Crystal	Symmetry	Case	Functional	Remark	Result	expt.
Al2WMo	Fm-3m	-	SCAN	-	electronic density of states near the Fermi level (within about 0.2 eV) 1.180 states/eV per atom; Fermi velocity averaged over the Fermi surface 4.610 10⁵ m/s	-
CuAl2-type Fe2B	-	-	PBEsol	-	electronic density of states near the Fermi level (within about 0.2 eV) 0.840 states/eV per atom; degree of spin polarisation around E_F -9.64 %; largest atomic spin magnetic moment 1.690 Bohr magnetons	ordered moment 1.9 μB (tetragonal CuAl2-type, for Fe)
TaNb2	Cmcm	-	HSE06	-	electronic density of states near the Fermi level (within about 0.2 eV) 1.172 states/eV per atom	-
YRuIrGa2	I-4m2	-	PBEsol+SOC	-	electronic density of states near the Fermi level (within about 0.2 eV) 0.412 states/eV per atom	-
Ti3S4Se2	P3m1	-	rev-vdW-DF2	-	electronic density of states near the Fermi level (within about 0.2 eV) 0.239 states/eV per atom	-
NiPtMo2	Pmm2	-	LDA	-	electronic density of states near the Fermi level (within about 0.2 eV) 0.817 states/eV per atom; Fermi velocity averaged over the Fermi surface 3.326 10⁵ m/s	-
V5Si	Cmmm	at 4.5 GPa	LDA	-	electronic density of states near the Fermi level (within about 0.2 eV) 0.986 states/eV per atom	-
Nb4CN3	Pm	-	r2SCAN	-	electronic density of states near the Fermi level (within about 0.2 eV) 0.411 states/eV per atom	-
RhMn5	P-62m	-	OFR2	-	electronic density of states near the Fermi level (within about 0.2 eV) 1.234 states/eV per atom	-
Al	I4/mmm	-	rSCAN	-	electronic density of states near the Fermi level (within about 0.2 eV) 0.404 states/eV per atom	-
Sc6Mg2C	Fm-3m	with the lattice vectors of Mg2Sc6O	PBEsol	doubtful: the average over energy may be far from the value at the Fermi level itself, and can even change the other way	electronic density of states near the Fermi level (within about 0.2 eV) 1.322 states/eV per atom	-
VTaCSi	P-3m1	-	HISS	-	electronic density of states near the Fermi level (within about 0.2 eV) 0.266 states/eV per atom	-
WTa2SiC4	P3m1	(0001) biaxial strain, ε_∥ = +1.6%, ε_⊥ = 0	HSEsol	-	electronic density of states near the Fermi level (within about 0.2 eV) 0.374 states/eV per atom; ΔE vs. the undeformed cell 9.841 meV atom⁻¹; half-trace of the in-plane stress tensor (compression negative) 7.640 GPa	-
Cu2AgMg	P4/mmm	with the lattice vectors of MgRhCu2	PBEsol	-	electronic density of states near the Fermi level (within about 0.2 eV) 0.293 states/eV per atom; Fermi velocity averaged over the Fermi surface 10.02 10⁵ m/s; directionally averaged bare plasma frequency 8.724 eV; ω_p (basal plane) 8.771 eV; unscreened plasma frequency along c 8.631 eV; directionally averaged resistivity–mean free path product 7.410 10⁻¹⁶ Ω m²	-
InTa7	Fm-3m	-	HSE06	doubtful: the average over energy may be far from the value at the Fermi level itself, and can even change the other way	electronic density of states near the Fermi level (within about 0.2 eV) 0.839 states/eV per atom	-
RuB	P63/mmc	-	HSE06	-	electronic density of states near the Fermi level (within about 0.2 eV) 0.189 states/eV per atom; Fermi velocity averaged over the Fermi surface 8.967 10⁵ m/s	-
ScIrCu6	Fm-3m	-	r2SCAN	-	electronic density of states near the Fermi level (within about 0.2 eV) 0.447 states/eV per atom	-
PtBi2	Fm-3m	-	optB88-vdW	-	electronic density of states near the Fermi level (within about 0.2 eV) 0.384 states/eV per atom	-
AlTi4SiC2	P-6m2	-	r2SCAN	-	electronic density of states near the Fermi level (within about 0.2 eV) 0.377 states/eV per atom	-
PtPd2	I4/mmm	-	BEEF-vdW	-	electronic density of states near the Fermi level (within about 0.2 eV) 2.232 states/eV per atom; Fermi velocity averaged over the Fermi surface 2.596 10⁵ m/s	-
NbZrSi2As2	P4mm	with the lattice vectors of TiNbSi2As2	rev-vdW-DF2	-	electronic density of states near the Fermi level (within about 0.2 eV) 0.268 states/eV per atom	-
V2Ti2CN3	Cmmm	-	r²SCAN+rVV10	-	electronic density of states near the Fermi level (within about 0.2 eV) 0.502 states/eV per atom	-
WVHfSi6	Fmm2	-	r²SCAN+SOC	-	electronic density of states near the Fermi level (within about 0.2 eV) 0.230 states/eV per atom	-
Sn2YLa	P4/mmm	-	HSE06	-	electronic density of states near the Fermi level (within about 0.2 eV) 0.687 states/eV per atom; elastic tensor component C11 65.48 GPa; elastic tensor component C12 74.66 GPa; elastic tensor component C13 33.51 GPa; elastic tensor component C33 111.8 GPa; elastic tensor component C44 10.08 GPa	-